First-principles data

At the rev-vdW-DF2 level, KAu2SbSe4 (#121) shows a volume per atom of 27 Å³ per atom.

At the PBEsol level, In3P2Sb (#119) (at a pressure of 1 GPa) shows a volume per atom of 28 Å³ per atom.

At the SevenNet-0+D3(BJ) (machine-learned potential) level, Be4IrIn (F-43m) shows a volume per atom of 10 Å³ per atom.

At the PBEsol level, LaPdCuZn (#160) (under biaxial strain of -3.6% in the (11-20) plane) shows a volume per atom of 19 Å³ per atom.

According to PBEsol, Sr3NbSn2O9 (#164) has a volume per atom of 14 Å³ per atom.

According to MACE-MPA-0 (machine-learned potential), TiNbPd2 (#123) has a volume per atom of 16 Å³ per atom.

According to B3LYP, Pb4HgZnTe6 (#156) has a volume per atom of 44 Å³ per atom.

At the r²SCAN level, Al2B2P3As (#156) shows a volume per atom of 16 Å³ per atom.

According to rVV10, TiSTe (#164) has a volume per atom of 23 Å³ per atom.

At the AM05 level, Nb2C (P-3m1) (+0.8% biaxial strain in the (10-10) plane) shows a volume per atom of 14 Å³ per atom.

At the r²SCAN level, LiBaBi (P-6m2) shows a volume per atom of 34 Å³ per atom.

At the MACE-MPA-0 (machine-learned potential) level, YNi3Cu2 (P6/mmm) (+1.5% biaxial strain in the (0001) plane) shows a volume per atom of 15 Å³ per atom.

At the PBEsol level, In4GaP4Sb (Imm2) (at 6 GPa) shows a volume per atom of 24 Å³ per atom.

According to r²SCAN+rVV10, ScInZnSe3 (Cmcm) (-1% biaxial strain in the (010) plane) has a volume per atom of 24 Å³ per atom.

According to PBEsol, BaHfBi2 (#166) has a volume per atom of 33 Å³ per atom.

According to PBEsol, LiCu2VS4 (P-42m) has a volume per atom of 21 Å³ per atom.

At the MACE-MPA-0 (machine-learned potential) level, RbLiCdO2 (#156) shows a volume per atom of 16 Å³ per atom.

At the r²SCAN level, GeSi2 (#74) (ε_[010] = -1%, uniaxial) shows a volume per atom of 21 Å³ per atom.

According to TM, TiRuIrGa (F-43m) has a volume per atom of 14 Å³ per atom.

At the PBEsol level, BaCu4As2 (#65) (at a pressure of 10 GPa) shows a volume per atom of 16 Å³ per atom. Experimentally, BaCu4As2 (R-3m) at ambient pressure has a volume of 18.09 Å³/atom (diffraction).

According to LDA, HfSnS2Se2 (P-3m1) (-1.5% biaxial strain in the (0001) plane) has a volume per atom of 22 Å³ per atom.

At the r²SCAN level, Ti4ZnCoN2 (Amm2) (+1.2% biaxial strain in the (010) plane) shows a volume per atom of 12 Å³ per atom.

At the PET-OMat-S (machine-learned potential) level, Ag3TaSSe3 (R3m) (-1.5% biaxial strain in the (0001) plane) shows a volume per atom of 30 Å³ per atom.

At the LDA level, B1 indium monoselenide shows a volume per atom of 24 Å³ per atom.

According to PET-OMat-S (machine-learned potential), Si3C (#12) has a volume per atom of 15 Å³ per atom.

According to r²SCAN, PtNiGeSi (#26) has a volume per atom of 14 Å³ per atom.

According to r²SCAN, RbReCl6 (#148) (under biaxial strain of -1% in the (10-10) plane) has a volume per atom of 27 Å³ per atom.

At the HSE06 level, Hg2Ge2P3Bi (#5) shows a volume per atom of 25 Å³ per atom.

According to SevenNet-0 (machine-learned potential), NbPt (#51) has a volume per atom of 17 Å³ per atom.

At the PBEsol level, In2Al2P3As (#115) (ε_[110] = +3%, uniaxial) shows a volume per atom of 24 Å³ per atom.

According to mBEEF, Cu2InAlS4 (#121) (ε_[001] = -4.5%, uniaxial) has a volume per atom of 20 Å³ per atom.

According to r²SCAN, KMgTeI (#156) has a volume per atom of 38 Å³ per atom.